Calculated properties

Crystal & Symmetry & Functional & D(E) averaged from about 0.2 eV below to about 0.2 eV above EF [states/eV per atom] & Polycrystalline shear modulus in the Voigt-Reuss-Hill approximation [GPa] & VRH Young's modulus [GPa] & C11 [GPa] & C12 [GPa] & C44 [GPa] & experiment \\
\hline
B2 AuZn & Pm-3m & DFT-PBE & 0.240 & 20.36 & 57.79 & 125.7 & 115.8 & 46.88 & C11 = 141.8 GPa (single crystal, ultrasonic pulse echo), C12 = 133.9 GPa (single crystal, experiment), C44 = 54.52 GPa (single crystal, ultrasonic pulse echo) \\